First-principles data

At the PBEsol level, Gd-doped wurtzite Al₀.₇₅Sc₀.₂₅N with Gd on 12.5% of cation sites (stress-free, one quasi-random Al30Sc12Gd6N48 cell) (remark: the same calculation in r2SCAN+rVV10 missed its lab check) shows an electromechanical coupling coefficient k_t² of 21.2 %.
At the r2SCAN ΔSCF level, Oᵢ–Zn_Si in Si (elemental silicon) (charge 0, atom: O with 2 Si at 1.73 Å and 1 Zn at 2.05 Å, part of the defect) (remark: such values missed their lab check; one k-point can split like atoms by about 0.3 eV) shows an O 1s XPS chemical shift vs. interstitial O (q = 0) of 0.68 eV, an O 1s initial-state CLS vs. O_i (q = 0) of 1.13 eV and an O 1s XPS shift due to final-state effects (referenced to interstitial oxygen in the 0 charge state) of -0.45 eV.
Measurements on Nb (Im-3m) find a volume of 18.07 Å³/atom (diffraction). At the rev-vdW-DF2 level, Nb (columbium) (remark: has imaginary modes) shows a volume of 17.8 Å³/atom.
According to HISS, F on O's site in amorphous InGaZnO4 (cooled at 270 K/ps) (at an O site originally bonded to Ga at 1.88 Å, In at 2.08 Å, Zn at 2.28 Å, In at 2.36 Å) (remark: a learned potential made the glass; not checked against measurements; one site in one model; includes a lasting rearrangement of the glass) has a transition level (+1/−1) below E_c of -0.30 eV.
According to r2SCAN+rVV10, the reaction [C5HF6O2]* + MoO2Cl2 → Cl* + [C5HF6O2]MoO2Cl at a full inhibitor layer of hexafluoroacetylacetone (enol) (bound by Hhfac + NH2* → C5HO2F6* + NH3; 1.7 per nm²) on amorphous Si3N4 with 4.3 NH2 and 4.3 NH per nm² (1.16 nm² cell) (remark: one patch of a glass that a learned potential made; the slab has a lower form) has a partial charge of the reacting Si atom at the transition state from Bader analysis of 3.04 e, a partial charge of the reacting O atom at the transition state from Bader analysis of -1.23 e, a partial charge of the reacting Mo atom at the transition state from Bader analysis of 2.57 e and a partial charge of the reacting Cl atom at the transition state from Bader analysis of -0.61 e.
According to LAK on r2SCAN geometries, an O atom (bonded to 2 In and 2 Zn; 3.71 Å from the defect) at interstitial H (charge +1; as a hydroxyl; nearest metals Zn at 2.3 Å, In at 2.6 Å, In at 2.8 Å, In at 2.9 Å and Zn at 3.2 Å) in non-crystalline In-Zn oxide of metal composition In:Zn = 1:2 (remark: such values missed their lab check; a learned potential made the glass) has a ¹⁷O quadrupole coupling constant (C_Q) of 2.84 MHz.
At the r2SCAN+rVV10 level, a coherent epitaxial Rh film on Ni(110) (1 monolayer) shows an electronic work function (EWF) of 4.67 eV, a d_min(first layer–Ni_sub) of 2.49 Å, an atoms-in-molecules (AIM) charge per atom of the first layer of -0.16 e, a surface-layer spin moment per atom, magnitude, from Hirshfeld analysis of 1.05 μ_B and a top-layer ε_d relative to E_F of -2.03 eV.
According to CCSD(T)//ωB97X-D3(BJ), dissociative electron capture by gaseous TaHCl₄ to give TaHCl₃⁻ and atomic chlorine (remark: not checked against measurements) has a minimum energy thermochemically required for the reaction at 0 K of 2.30 eV.
At the r2SCAN molecular dynamics level, the recoil ejection of F from the surface of Si0.5Ge0.5(100)-(2×1), with one H on each dimer atom, then modified (H replaced by F: 3.3 per nm²) (kick along the outward normal to the F atom, which has 1 F-Si bond to the surface and is outermost, 1.22 nm² cell at 0 K) (remark: not checked against measurements; from the kinematics of one elastic head-on hit from behind, so not a sputtering threshold) shows a lowest helium ion kinetic energy that can impart the threshold recoil of 11.6 eV, a lowest neon ion kinetic energy that can impart the threshold recoil of 6.69 eV, a lowest argon ion kinetic energy that can impart the threshold recoil of 7.65 eV, a lowest krypton ion kinetic energy that can impart the threshold recoil of 11.1 eV, a lowest xenon ion kinetic energy that can impart the threshold recoil of 15.1 eV and an electron beam energy at the knock-on threshold of 54.9 keV.
At the r2SCAN-D4//ωB97X-D3(BJ) level, gaseous AsH2(NHMe) (name: (methylamino)arsine) (remark: not checked against measurements) shows an ionization energy without geometry relaxation of 8.92 eV and an adiabatic IP of 7.99 eV.
According to r2SCAN, an O atom (bonded to 3 Ga; 3.53 Å from the defect) at an O vacancy holding one H (charge -1; as H on metal; the missing O was bonded to 1 In and 2 Ga; nearest metals Ga at 1.4 Å, In at 1.9 Å, Ga at 2.1 Å, In at 3.4 Å and Ga at 3.5 Å) in amorphous 1:4:1 indium-gallium-zinc oxide (remark: not checked against measurements; a learned potential made the glass; metals trap two of the electrons, and in HSE06 such forms are almost never as stable as charge +1; without the cell's charged background, about 0.2 eV higher per unit of positive charge; with the core hole its sign may differ) has an initial-state O 1s core-level binding energy shift relative to the O average in the defect-free film of 0.05 eV and an O 1s binding energy shift in the initial-state approximation, relative to the same atom without the defect of -0.10 eV.
According to transition-state theory on r2SCAN+rVV10, the reaction [C7H17NO2Si]H* + Hf(NMe2)4 → [C7H17NO2Si]Hf(NMe2)3* + HNMe2 (Hf(NMe2)4 = tetrakis(dimethylamido)hafnium) at a full inhibitor layer of (3-aminopropyl)triethoxysilane (bound by APTES + H* → SiC7H18NO2* + C2H6O; 1.4 per nm²), less one molecule per cell, on amorphous SiO2 with 4.1 OH per nm² (1.45 nm² cell, gas at 10 Pa) (remark: not checked against measurements; one patch of a glass that a learned potential made; other bonds change too; the slab has a lower form; with estimated vibrations) has a log10 of the net turnover frequency in s⁻¹ at 150 °C, neglecting competing reactions of -2.0, a log10 of the net turnover frequency in s⁻¹ at 250 °C, neglecting competing reactions of -2.7 and a log10 of the net turnover frequency in s⁻¹ at 350 °C, neglecting competing reactions of -3.1.
According to ωB97X-D3(BJ), gaseous SnF2Br⁻ (singlet, anion of: bromodifluorotin) has a Hirshfeld partial charge on tin of 0.20 e, a per-atom F Hirshfeld charge of -0.39 e and a Hirshfeld partial charge on bromine of -0.42 e.
According to r2SCAN, H interstitial in amorphous In-Ga-Zn-O (In:Ga:Zn = 3:2:1) (charge +1, as a hydroxyl whose O is bonded to Ga at 2.05 Å, In at 2.26 Å, In at 2.54 Å, with the next O 1.89 Å from H) (remark: a learned potential made the glass; this method's wavenumbers just missed their lab check) has an ω(O-H), harmonic stretch of 3388 1/cm, an interatomic distance of the O–H bond of 0.984 Å and a Bader net charge on hydrogen of 0.60 e.
According to harmonic transition-state theory on optB88-vdW//rev-vdW-DF2, HCl* + O* → OH* + Cl* on Mo(110) (remark: the same calculation in rev-vdW-DF2 missed its lab check on barriers; no saddle, as the path falls straight to the products) has a lg(k_f/s⁻¹) at 200 °C, site-normalised, unit coverages of 13.0, a lg(k_f/s⁻¹) at 300 °C, site-normalised, unit coverages of 13.0, a lg(k_f/s⁻¹) at 400 °C, site-normalised, unit coverages of 12.9 and a log10 of the reverse rate constant in s⁻¹ at 300 °C, per site at unit coverages of 3.6.
According to ωB97M-V/C-PCM//B3LYP-D4, the aqueous cleavage of the Hf-O bond of Hf(OH)3-OTi(OH)3 (a cluster model of doped or mixed HfO2) by HF2⁻ (3 further explicit waters, etchant at 1 mol/L, a path on which the metal first binds the new group) (remark: this method missed its lab check; includes the metal's uptake of water; the metal may hold too few waters; forms with a further bridge, which can be much lower, were left out) has a Gibbs free energy of association of the separated reactants into the reactant complex at 25 °C of -34.2 kJ mol⁻¹, a G_rel of the 1st intermediate (intact bond, new metal-bound group other than H2O, T = 25 °C, referenced to separated reactants) of -124.1 kJ mol⁻¹, a Gibbs energy of the Hf–F bond-forming transition state (TS2) at 25 °C measured from the reactants at infinite separation of -69.0 kJ mol⁻¹, a G_rel of intermediate 2 after coordination of a new non-water ligand to the metal and before bond cleavage (25 °C, reference: separated reactants) of -164.6 kJ mol⁻¹, a G_rel of the 3rd TS (3 H transfers, T = 25 °C, separated reactants as reference) of -86.1 kJ mol⁻¹ and a Gibbs free energy of the third intermediate (bond intact, new non-water ligand on the metal) relative to the separated reactants at 25 °C of -129.7 kJ mol⁻¹.
At the B2GP-PLYP-D3(BJ)//ωB97X-D3(BJ) level, the gas-phase electron-impact dissociative ionization e + TiCl₃(NH₂) → TiCl₂(NH₂)⁺ + Cl + 2e (remark: not checked against measurements) shows a minimum energy thermochemically required for the reaction at 0 K of 12.04 eV.
According to HSE06 ΔSCF on r2SCAN+rVV10 geometries, an N atom (bonded to 3 C, and to Al of the surface) of intact adsorbed NMe3 on amorphous Al2O3 with 7.2 OH per nm² (coverage 0.90 per nm²) (remark: one small patch, and a learned potential made the glass; the surface is metastable, as it has a lower form) has a N 1s BE (vs. E_vac of the adsorbate-free surface, one-point calibration to experiment) of 405.84 eV.
At the RPBE + harmonic transition-state theory on rescaled r2SCAN geometries and vibrations level, Cᵢ migration in Ru (elemental ruthenium) [P6₃/mmc, #194] (in the fastest direction, along [001], under 1 bar each of CH4 and H2, as if the solution stayed dilute and no compound formed) (remark: the same calculation in r2SCAN missed its lab check on diffusivities) shows a log10 P (permeability in atoms/m/s, T = 100 °C) of -25.3, a log10 P (permeability in atoms/m/s, T = 400 °C) of -1.6 and a log10 P (permeability in atoms/m/s, T = 800 °C) of 9.6.
At the LDA level, polar orthorhombic (Pca21) ZrO2 with uncompensated vacancies on 6.25% of the O sites (stress-free, Zr32O60 cell, single domain, axis 1 the long one and 3 along the polarization as counted from fluorite) (remark: not checked against measurements) shows a piezoelectric tensor component e33 of -2.65 C m⁻², a piezoelectric tensor component e31 of -1.01 C m⁻², a piezoelectric tensor component e32 of -1.60 C m⁻², a piezoelectric tensor component e15 of -0.16 C m⁻² and a piezoelectric tensor component e24 of 0.71 C m⁻².
At the HSE06 level, Mn_Ga in beta-gallium sesquioxide [C2/m, #12] (on the 4i site with 6 O neighbours at a mean 2.00 Å) (remark: less sure for a partly filled d or f shell; the host's gap may be too narrow; this method missed its lab check) shows a donor level (+1/0) above E_v of 2.14 eV, a donor ionization energy (+1/0) of 2.08 eV, an acceptor ionization energy (0/−1) of 3.39 eV and an acceptor level (0/−1) below E_c of 0.83 eV.
According to PBEsol + dilute-defect thermodynamics, Alᵢ in Al₃Sc (scandium trialuminide) [Pm-3m, #221] (Al-Al dumbbell on Al's site, oriented about ⟨100⟩) (remark: not checked against measurements) has an Arrhenius formation energy at 300 °C at exact stoichiometry of 3.25 eV, an apparent defect formation energy at 300 °C, 0.2 at.% excess Al of 2.82 eV and an apparent defect formation energy at 300 °C, 0.2 at.% excess Sc of 3.66 eV.
According to G0W0@r2SCAN + r2SCAN relaxation energies, Cᵢ in tetragonal barium metatitanate (remark: the perfect host is probably unstable at 0 K; a charge may not be stable; a lower state may be missing; the host's gap is unsure; the carriers probably lie mostly on the host's atoms; a doubtful quasiparticle; not converged with the cell's size; not checked against measurements) has a double acceptor level (−1/−2) above E_v of 3.21 eV.
At the r2SCAN+rVV10//rev-vdW-DF2 level, the CH₃ adlayer on the Mo/Si-terminated (110) surface of tetragonal MoSi₂ (1.25 nm² cell) (remark: not checked against measurements; lies above a mixture of thinner and denser layers in rev-vdW-DF2) shows an average adsorption energy per adsorbate at a coverage of 3.2 nm⁻² (negative if bound) of -1.80 eV.